GeSb2S4 [I-4m2] | MACE-MPA-0 (machine-learned potential) | volume: 23 Å³/atom
BaAl2ZrO6 [R32] | rigid-ion Morse (force field) | volume: 11 Å³/atom
tetragonal NiSi₂ [I4/mmm] | DFT-r2SCAN | volume: 13 Å³/atom; vs measured: NiSi2 (Fm-3m): volume 13.17 Å³/atom (diffraction)
rhombohedral In₃Ga₂P₂As₃ [R3m], +1% (0001) biaxial strain | DFT-PBEsol | volume: 25 Å³/atom
fcc Au | DFT-PBE | volume: 18 Å³/atom; vs measured: volume 16.96 Å³/atom (diffraction)
monoclinic TiSiO₄ [C2], pressure: 12 GPa | DFT-PBE | volume: 13 Å³/atom
tetragonal ordered RbBr₀.₅Cl₀.₅ [P4/mmm] | DFT-PBEsol | volume: 32 Å³/atom
InAl2As3 [I-4m2] | DFT-r2SCAN | volume: 25 Å³/atom
MgCdTe2 [P-4m2] | DFT-PBEsol | volume: 34 Å³/atom
ScYGaN3 [P3m1] | DFT-PBE | volume: 12 Å³/atom
orthorhombic ordered Cd₀.₅Zn₀.₅O [Pmc2₁] | MACE-MPA-0 (machine-learned potential) | volume: 15 Å³/atom
Mg2CdZnO4 [P3m1], P3m1 order with 10% unlike pairs | MACE-MPA-0+D3(BJ) (machine-learned potential) | volume: 13 Å³/atom
K4Cl3Br [R-3m] | PBE+D3 | volume: 34 Å³/atom
trigonal TaNbC [P3m1] | PET-OMat-S (machine-learned potential) | volume: 14 Å³/atom
4H-SiC | RPBE | volume: 11 Å³/atom; vs measured: SiC (R3m): volume 10.33 Å³/atom (diffraction)
orthorhombic PbSnSSe [Pmm2] | DFT (LDA) | volume: 25 Å³/atom
tetragonal Zr₃Ga₂ [P4/mbm], +1.5% (001) biaxial strain | DFT-PBEsol | volume: 19 Å³/atom; vs measured: unstrained Zr3Ga2 (P4/mbm): volume 19.94 Å³/atom (diffraction)
hexagonal InS [P6₃/mmc] | PBE+D3(BJ) | volume: 26 Å³/atom; vs measured: InS (Pnnm): volume 23.29 Å³/atom (diffraction)
orthorhombic ordered In₀.₅Ga₀.₅Te [I222], +2% (010) biaxial strain | DFT-PBEsol | volume: 29 Å³/atom
orthorhombic WMoGeSi₃ [Amm2] | DFT-r2SCAN | volume: 14 Å³/atom
monoclinic CaMn₂Ni [C2/m] | DFT-PBE | volume: 17 Å³/atom
trigonal PtCuAl [P3m1], pressure: 9 GPa | LAK | volume: 14 Å³/atom
rhombohedral CuAuO₂ [R3̄m], pressure: 8 GPa | DFT-PBEsol (remark: doubtful) | volume: 11 Å³/atom
rhombohedral InF₃ [R3̄c] | revPBE | volume: 16 Å³/atom; vs measured: volume 15.19 Å³/atom (diffraction)
rhombohedral HgB₂TiO₆ [R3̄], -0.75% (0001) biaxial strain | DFT-PBEsol | volume: 10 Å³/atom
rhombohedral ordered Hf₀.₂₅Zr₀.₇₅S₂ [R3̄m] | DFT-PBE | volume: 20 Å³/atom
rhombohedral Ga₃ScO₆ [R3] | DFT-PBEsol | volume: 10 Å³/atom
rhombohedral Ti₃PtS₈ [R3̄m] | PET-MAD-S 1.6 (machine-learned potential) | volume: 20 Å³/atom
TiNbAl6 [C2/m], -1% biaxial strain in the (100) plane | rev-vdW-DF2 | volume: 16 Å³/atom
rhombohedral HfMoC₂ [R3̄m] | DFT-r2SCAN | volume: 11 Å³/atom
beta-NaS | PBE+D3(BJ) | volume: 21 Å³/atom; vs measured: NaS (R-3m): volume 26.23 Å³/atom (diffraction)
orthorhombic ZrNbN₂ [Imma], uniaxially strained by +1% along [100] | DFT-PBEsol | volume: 11 Å³/atom